Q: What does MVS give for CuFe3 (P6_3/mmc)?
A: The net magnetic moment μ is 2.14 μB/atom.

Q: What does HSE12s give for O6PbRu2 (P-31m) (at the lattice parameters of PbMn2O6) (remark: doubtful)?
A: The theoretical electronic band gap is 0.55 eV.

Q: What does r2SCAN meta-GGA give for BeNaSb (P6_3/mmc)?
A: The mean phonon thermal conductivity κph at a temperature of 300 K is 7.523 W/mK, the κL perpendicular to c at 300 K is 10.54 W/mK, the lattice contribution to the c-axis thermal conductivity at 300 K is 1.486 W/mK and the average lattice thermal conductivity of the isotopically pure crystal at 300 K is 7.594 W/mK.

Task: estimate the TASK result for C7PbSi6 (R3m).
Answer: theoretical electronic band gap 0.56 eV

Task: estimate the DFT (PBEsol) result for IrMg4PtSi2 (P-6m2).
Answer: V/N 16.6 A^3/atom

Task: estimate the r2SCAN meta-GGA result for Ag4Sn2Se3STe2 (P1).
Answer: V/N 29.1 A^3/atom

Task: estimate the r2SCAN+SOC result for orthorhombic LaO3Sc (Pnma) (-0.8% isotropic strain within the (001) plane).
Answer: V/N 13.2 A^3/atom
In experiments on unstrained LaO3Sc (Pnma), the volume is 13.31 Å³/atom (diffraction).

Task: estimate the r2SCAN+D3(BJ)-ATM result for Zr2TiS3H3Cl3 (Cm).
Answer: average electron effective mass 1.71 m_e

Task: estimate the PET-OMat-S (machine-learned potential) result for InLiMgO3 (Imm2).
Answer: G_VRH 71.94 GPa, Hill Young's modulus EH 180.5 GPa, polycrystalline Poisson's ratio ν (Hill average) 0.255, vL (polycrystal) 6.574 km s⁻¹, transverse elastic wave velocity in the polycrystal 3.772 km s⁻¹ and Debye temperature from elastic constants 567.5 K

Task: estimate the HSE06 hybrid DFT result for Cu2InW (P4/mmm).
Answer: formation energy from the elements 0.34 eV/atom

Q: What does r2SCAN meta-GGA give for Mg3SSeTe (Cm)?
A: The average ε∞ is 4.418 and the direction-averaged n(0) is 2.102.

Q: What does DFT (PBEsol) give for Be2CdSe3 (Cc)?
A: The formation energy from the elements is -0.69 eV/atom.